DFT results

r2SCAN meta-GGA run on orthorhombic sodium orthophosphate in Pnma, orthorhombic (remark: doubtful) finished: directionally averaged hole effective mass (harmonic mean) = 6.883 m₀
vdW-DF-C09 run on orthorhombic lead monotelluride in Cmcm, orthorhombic finished: electron effective mass m* = 0.19 m₀; vs experimental value: PbTe (halite, Fm-3m): electron mass = 0.21 m_e (density-of-states)
HSE06 hybrid DFT run on wurtzite GaP in P63mc finished: lattice constant a = 3.849 angstrom, c-axis length = 6.340 angstrom, volumetric mass density = 4.112 g/cc, average nearest-neighbor distance = 2.361 angstrom, shortest P–neighbor distance in the first coordination shell = 2.361 angstrom, largest P–ligand distance in the first coordination shell = 2.372 angstrom; vs experimental value: GaP (P63mc): a = 3.842, c = 6.335 Å (nanostructure, synchrotron X-ray diffraction); GaP (cubic -43m, F-43m): density = 4130 kg/m³
MS1 run on hexagonal AuAg2Sn3 in P63/mmc, hexagonal finished: calculated VBM–CBM gap = 0.00 eV
SG4 run on tetragonal ZrPd5In in P4/mmm, tetragonal finished: formation energy from the elements = -0.62 eV per atom
LAK run on Y2PtZnO6 in R-3 (remark: doubtful: it includes the strain energy of another functional's geometry) finished: formation energy from the elements = -2.48 eV per atom
SCAN run on trigonal Al2Ga2Sb3As in P3m1, trigonal (remark: doubtful: the gap is so narrow that the bands may be inverted) finished: electron effective mass m* = 0.09 m₀
vdW-DF-C09 run on ZrRuFeGe in F-43m finished: polycrystalline longitudinal sound velocity = 5.705 km/s, polycrystalline transverse sound velocity = 2.913 km/s, Debye temperature ΘD from the average sound velocity = 399.9 K
HSE06+D3 run on monoclinic C6H7N3OS in P21/c, monoclinic, at a pressure of 2 GPa finished: largest O–ligand distance in the first coordination shell = 1.251 angstrom, (V − V0)/V0 = -11.64 %
PET-OMat-S (machine-learned potential) run on tetragonal TaNbCo2Ag4 in P-4m2, tetragonal finished: formation energy from the elements = 0.35 eV per atom
RPA@r2SCAN run on rhombohedral Y3Ru4Sb in R-3m, rhombohedral finished: formation energy from the elements = -0.36 eV per atom
rSCAN run on rhombohedral RbBrCl2 in R-3m, rhombohedral, +2% biaxial strain in (0001), no Poisson relaxation (remark: doubtful) finished: directionally averaged hole effective mass (harmonic mean) = 2.468 m₀